First-principles data

With DFT-PBEsol, we obtain for ScZnAlO<sub>4</sub> [R3m] (-1% biaxial strain parallel to (0001)) (remark: without LO-TO splitting) a highest zone-center phonon frequency of 690 cm-1.

In experiments on unstrained SiC (3C (zinc blende), F-43m), the highest zone-centre phonon is 797.5 cm⁻¹ (292 K, FTIR reflectance). Calculations on wurtzite SiC (under uniaxial strain of -1% in the [0001] direction) with DFT (LDA) (remark: without LO-TO splitting) yield a highest zone-center phonon frequency of 863 cm-1.

As measured, Si0.5Ge0.5 (diamond-type random alloy, Fd-3m) has a highest zone-centre phonon of 490 cm⁻¹ (film, 300 K, Raman scattering). With DFT-PBE, we obtain for SiGe [Pmma] (+1% (001) biaxial strain, out-of-plane dimension fixed) (remark: without LO-TO splitting) a highest zone-center phonon frequency of 456 cm-1.

When unstrained ZnS (F-43m) is measured, the highest zone-centre phonon is 276.9 cm⁻¹ (inelastic neutron scattering at room temperature). Calculations on zinc-blende ZnS [F-43m] (-2% biaxial strain in the (111) plane) with DFT-PBE (remark: without LO-TO splitting) yield a highest zone-center phonon frequency of 277 cm-1.

With optB88-vdW, we obtain for YCd<sub>3</sub> [Fm-3m] (under 1 GPa) (remark: without LO-TO splitting) a highest zone-center phonon frequency of 151 cm-1.

With MACE-MPA-0 (machine-learned potential), we obtain for Ti<sub>4</sub>InAlO<sub>2</sub> [P-6m2] (remark: without LO-TO splitting) a highest zone-center phonon frequency of 378 cm-1.

Calculations on Li<sub>2</sub>PtCd [F-43m] with DFT-PBE (remark: without LO-TO splitting) yield a highest zone-center phonon frequency of 349 cm-1.

Experiment gives BiTe (P-3m1) a highest zone-centre phonon of 128 cm⁻¹ (film, Raman at room temperature). Calculations on BiTe [Fm-3m] with PW91 (remark: without LO-TO splitting) yield a highest zone-center phonon frequency of 93 cm-1.